DFT results

NiCoFe [Imm2, No. 44], (100) slab, 4.8 Å film; LDA; work function φ 4.68 eV
SnZrSe4 [P2/m, No. 10], nanosheet, 1 layer; PBE+D3(BJ); work function φ 5.82 eV
PbNa [P4/mmm, No. 123], (110) slab, 4.8 Å film; PBE+SOC; work function φ 2.62 eV
TiTaSi2, (010) thin film, about 10 Å thick (on the ordered crystal's own axes), with Hf for the outermost Ta; HSE06 (remark: doubtful: this k-mesh is coarse for a metal); work function φ 3.86 eV
CrB-type CaSi, (001) slab, 9.7 Å film; optB88-vdW; work function φ 3.71 eV
NiRhAs [P4/nmm, No. 129], (100) slab, 7.1 Å film; PBEsol; work function φ 4.88 eV
WMoSi4 [Cmmm], (100) surface, 4.5 Å film; PBEsol; work function φ 4.36 eV
HfN [P6_3/mmc, No. 194], (10-10) slab, 5.4 Å film; PBE; work function φ 3.85 eV [expt.: HfN (Fm-3m): work function = 3.7 eV]
GaLiGe [P6_3mc, No. 186], (11-20) slab, 6.3 Å film; LDA; work function φ 4.48 eV
ordered RuGe0.5Si0.5 [P2_1, No. 4], (100) slab, 4.8 Å film; PBE; work function φ 4.61 eV
ZrNiP2 [P4/nmm, No. 129], (100) slab, 7.2 Å film; LDA; work function φ 4.82 eV
C [R-3m], sheet, 3 layers; rVV10; work function φ 4.32 eV [expt.: C (graphene monolayer, P63/mmc): work function = 4.65 eV (monolayer, ultraviolet photoemission spectroscopy)]
Ga3ScC3 [P-6m2, No. 187], (11-20) slab, 5.1 Å film; PBEsol; work function φ 4.01 eV
NbSe2, point defect As_Se in a sheet, under -0.75% of biaxial strain in its plane, 12.5% As; PBEsol (remark: doubtful); work function φ 5.49 eV
AlNi, (110) thin film, about 8 Å thick; PBEsol; work function φ 4.79 eV
CaPd2As2 [I4/mmm], (100) surface, 6.4 Å film; PBEsol; work function φ 4.13 eV
beta-Co, (001) slab, 19.1 Å film; r2SCAN; work function φ 4.39 eV [expt.: Co (fcc, Fm-3m): work function = 5 eV]
WN2 [P-6m2], (11-20) surface, 7.2 Å film; PBEsol; work function φ 3.94 eV
RhO2 [P42/mnm], (001) surface, 7.8 Å film; PBEsol; work function φ 5.52 eV
CoMnCTe [Pmn21], (100) surface, 8.8 Å film; PBEsol; work function φ 4.61 eV
NiZr, (010) thin film, about 15 Å thick, with Hf for the outermost Zr; PBEsol; work function φ 3.94 eV
Pd2Pt4Ge3 [Amm2], (010) surface, 11.6 Å film; AM05; work function φ 4.84 eV
SnPtS2Se2, Bi substituting for Se in a sheet, 25% Bi; PBEsol (remark: doubtful); work function φ 5.70 eV
RuFe [Fd-3m, No. 227], (001) slab, 3.7 Å film; optB88-vdW (remark: not the ground state); work function φ 4.43 eV
WSTe [Pm], sheet, 1 layer; PBE+D3(BJ); work function φ 4.40 eV
PbSiAs2 [R3m, No. 160], nanosheet, 3 layers; LDA (remark: doubtful); work function φ 3.97 eV
pyrite IrO2, (001) slab, 12.2 Å film; revPBE; work function φ 5.30 eV
Nb [Im-3m, No. 229], (001) slab, 8.2 Å film; r2SCAN+SOC; work function φ 3.54 eV [expt.: work function = 4.02 eV (bcc, single crystal, (001) face)]
GaRuZrMg [F-43m, No. 216], (110) slab, 4.5 Å film; PBEsol; work function φ 3.66 eV
CuNiCo [C2/m, No. 12], (100) slab, 6.1 Å film; PBE; work function φ 5.15 eV
Al5P2As2Sb [Imm2], (010) surface, 6.0 Å film; PBEsol; work function φ 5.00 eV
EuGe2-type CaSi2, (11-20) slab, 9.7 Å film; PBEsol; work function φ 3.99 eV